{"compound": "MgO", "space_group": "Fm-3m", "method": "TPSS", "calculated largest Eg near the Fermi energy [eV]": 5.146, "calculated HOMO-LUMO gap [eV]": 5.146, "experiment": "band gap 7.83 eV"}
{"compound": "orthorhombic SrB₄S₇", "space_group": "Pmn2₁", "system": "lanthanum atom occupying a strontium lattice site, 1 in 4", "method": "r2SCAN+rVV10", "calculated largest Eg near the Fermi energy [eV]": 2.534, "calculated HOMO-LUMO gap [eV]": 0.000}
{"compound": "orthorhombic chromium oxide bromide", "space_group": "Pmmn", "system": "neutral oxygen vacancy defect, 24-atom cell", "method": "DFT-LDA", "calculated largest Eg near the Fermi energy [eV]": 0.253, "calculated HOMO-LUMO gap [eV]": 0.253}
{"compound": "monoclinic magnesium zinc oxide (MgZn₅O₆)", "space_group": "Cm", "system": "copper atom occupying a zinc lattice site (site 1 of 5), 1 in 15", "method": "r2SCAN meta-GGA", "calculated largest Eg near the Fermi energy [eV]": 0.501, "calculated HOMO-LUMO gap [eV]": 0.501}
{"compound": "monoclinic ordered In₀.₆Ga₀.₄P₀.₈As₀.₂", "space_group": "Cm", "system": "neutral arsenic-on-phosphorus antisite (site 4 of 4), 30-atom cell", "method": "HSE06@PBE", "calculated largest Eg near the Fermi energy [eV]": 1.230, "calculated HOMO-LUMO gap [eV]": 1.230}
{"compound": "cubic tungstia", "method": "r2SCAN meta-GGA", "calculated largest Eg near the Fermi energy [eV]": 0.739, "calculated HOMO-LUMO gap [eV]": 0.739, "experiment": "WO3 (phase not stated): band gap 2.7 eV (indirect, approximate)"}
{"compound": "chlorargyrite (silver monochloride)", "system": "sulfur atom occupying a chlorine lattice site, 1 in 16", "method": "PBE+D3", "calculated largest Eg near the Fermi energy [eV]": 0.971, "calculated HOMO-LUMO gap [eV]": 0.000, "experiment": "undoped AgCl (Fm-3m): band gap 3.2 eV (indirect)"}
{"compound": "rhombohedral gallium aluminum oxide (GaAlO₃)", "space_group": "R3c", "system": "germanium atom occupying an aluminum lattice site, 1 in 8", "method": "GGA-PBE", "calculated largest Eg near the Fermi energy [eV]": 2.965, "calculated HOMO-LUMO gap [eV]": 0.000, "experiment": "GaAlO3 (alloy, R-3c): band gap 6.45 eV (film, XPS energy-loss onset)"}